Calculated properties

Compound	Space group	Case	Functional	Result	experimental value
Ir7Cu	Fm-3m	-	PET-OMat-S (machine-learned potential)	softest optical mode frequency at q = 0 (negative if unstable) 74.63 cm⁻¹	-
alpha-oxygen	C2/m, monoclinic	at p = 4.5 GPa	r2SCAN+D3(BJ)	softest optical mode frequency at q = 0 (negative if unstable) 208.2 cm⁻¹	-
Zr<sub>2</sub>RuSi<sub>2</sub>	Immm, orthorhombic	+1% [001] uniaxial strain	HSE06	softest optical mode frequency at q = 0 (negative if unstable) 147.3 cm⁻¹	-
Ti<sub>2</sub>GeN	R-3m, rhombohedral	-	LDA	softest optical mode frequency at q = 0 (negative if unstable) 124.8 cm⁻¹	-
Ga2Al2AsSb3	P3m1	-2% biaxial strain in the (11-20) plane	r2SCAN	softest optical mode frequency at q = 0 (negative if unstable) 39.52 cm⁻¹	-
Na<sub>2</sub>YBiTe<sub>3</sub>Se	Pm, monoclinic	ε<sub>biax</sub> = +2% in the (010) plane, all other strains zero	PBEsol	softest optical mode frequency at q = 0 (negative if unstable) 42.03 cm⁻¹; ε<sub>∞</sub> (isotropic average) 9.354; long-wavelength refractive index n<sub>∞</sub> averaged over polarisation directions 3.058	-
wurtzite beryllium oxide	-	-2.25% [0001] uniaxial strain	PBEsol	softest optical mode frequency at q = 0 (negative if unstable) 330.0 cm⁻¹; orientation-averaged phonon thermal conductivity at 300 K 384.2 W/(m K); κ<sub>ph</sub>(300 K) perpendicular to the c axis 376.7 W/(m K); lattice thermal conductivity κ<sub>L</sub> along c at 300 K 399.3 W/(m K); κ<sub>l</sub>,avg (300 K, no isotope scattering) 391.7 W/(m K)	unstrained BeO (P63mc): thermal conductivity = 370 W/(m K) (300 K), thermal conductivity = 209 W/(m K) (311 K); unstrained BeO (bromellite, P63mc): thermal conductivity = 370 W/(m K) (in the basal plane)
TiGe	Cmcm, orthorhombic	-	r2SCAN	softest optical mode frequency at q = 0 (negative if unstable) 112.6 cm⁻¹	-
Cs<sub>5</sub>AgCl<sub>4</sub>	I4/mmm, tetragonal	uniaxial [001] strain of +1.6%, laterally clamped	PET-MAD-S 1.6 (machine-learned potential)	softest optical mode frequency at q = 0 (negative if unstable) 17.61 cm⁻¹	-
WIr2Ni	I4/mmm	-	PBEsol	softest optical mode frequency at q = 0 (negative if unstable) 133.3 cm⁻¹	-
full-Heusler MnCo<sub>2</sub>Al	-	-	LDA	softest optical mode frequency at q = 0 (negative if unstable) 255.2 cm⁻¹	-
PtAg<sub>8</sub>	I4/mmm, tetragonal	-	EAM (force field)	softest optical mode frequency at q = 0 (negative if unstable) 75.34 cm⁻¹	-
K<sub>2</sub>TiTeO<sub>6</sub>	Fm-3m, cubic	-	PBEsol	softest optical mode frequency at q = 0 (negative if unstable) 156.1 cm⁻¹; ε<sub>∞</sub> (isotropic average) 5.446; long-wavelength refractive index n<sub>∞</sub> averaged over polarisation directions 2.334; linear birefringence (e-ray index minus o-ray index) 0.000	-
Mo3Cu2Al3	P3m1	-	EAM (force field)	softest optical mode frequency at q = 0 (negative if unstable) 61.31 cm⁻¹	-
KSrSb	P6<sub>3</sub>/mmc, hexagonal	-	PBEsol	softest optical mode frequency at q = 0 (negative if unstable) 69.92 cm⁻¹; orientation-averaged phonon thermal conductivity at 300 K 1.597 W/(m K); κ<sub>ph</sub>(300 K) perpendicular to the c axis 1.565 W/(m K); lattice thermal conductivity κ<sub>L</sub> along c at 300 K 1.662 W/(m K); κ<sub>l</sub>,avg (300 K, no isotope scattering) 1.605 W/(m K)	-
YCrF<sub>6</sub>	R-3, rhombohedral	(0001) biaxial strain, ε = -3%	PBEsol	softest optical mode frequency at q = 0 (negative if unstable) 63.27 cm⁻¹	-